First-principles data

According to DFT (LDA), CdScS2Cl in P2/m has an atomic volume of 21.2 Å³/atom. According to PET-MAD-S 1.6 (machine-learned potential), GeHfO4 in P63mc has an atomic volume of 25.1 Å³/atom. In experiments on GeHfO4 (I41/a), the volume is 10.34 Å³/atom (diffraction). At the MACE-MPA-0+D3(BJ) (machine-learned potential) level, Ag1 Lu1 O1 Se1 in No. 109 shows an atomic volume of 18.1 Å³/atom. According to DFT-PBEsol, Pb1 Se5 Zn4 in No. 139 (external pressure of 6 GPa) has an atomic volume of 19.1 Å³/atom.